Calculated properties

Formula & Symmetry & Case & experiment & Functional & Remark & Result \\
\hline
SrO & P4/nmm & - & SrO (Fm-3m): volume 17.18 Å³/atom (diffraction) & PBE+D3(BJ) & - & volume 16.8 Å³ per atom \\
WRe & #65 & - & - & PBEsol & - & longest distance from W to its first shell of neighbours 2.710 Å \\
Zn$_2$SeTe & #160 & under 3 GPa pressure & ZnSe0.5Te0.5 (alloy, F-43m) at ambient pressure: band gap 2.3 eV & PW91 & - & computed smallest direct gap 0.682 eV \\
NbBr4 & C2/m & +1.5% biaxial strain in the (100) plane & unstrained NbBr4 (C2/m): volume 28.93 Å³/atom (298 K, diffraction) & rev-vdW-DF2 & - & volume 29.3 Å³ per atom \\
zinkosite (zinc sulphate) & - & -0.8% strain applied along the [010] axis & - & HSE06@PBE & doubtful: the cell may not be fully relaxed & computed band gap 6.15 eV \\
cubic cesium hexafluoroaluminate & - & +1% strain applied along the [110] axis & - & r²SCAN & without LO-TO splitting & highest zone-center phonon frequency 566 cm⁻¹ \\
PtPd$_2$Ni$_5$Si$_8$ & #6 & ε$_{biax}$ = -4.5% in the (100) plane & - & r2SCAN+rVV10 & - & density of states within about 0.4 eV of the Fermi level 0.264 states/eV per atom \\
PdAu & #221 & - & - & WC & - & volume 15.9 Å³ per atom \\
Ti3Al3C5 & P63/mmc & - & - & PBEsol & - & lowest optical phonon at the zone centre (negative if imaginary) 74.82 cm⁻¹ \\
c-boron arsenide & - & under 3 GPa pressure & - & LDA & - & hole mass (harmonic mean over directions) 0.235 m_e \\
Eu2Pd2Al & Fdd2 & - & - & PBE+U & - & formation energy -0.69 eV per atom \\
Mn7ZnO12 & R-3 & - & - & r²SCAN & - & net magnetic moment 1.35 μB per atom \\